Simulation summary

At the r²SCAN level, monoclinic HfO2 (space group P21/c) shows an average volume per atom of 11.5 Å³/atom. In the lab, it shows a volume of 11.53 Å³/atom (diffraction).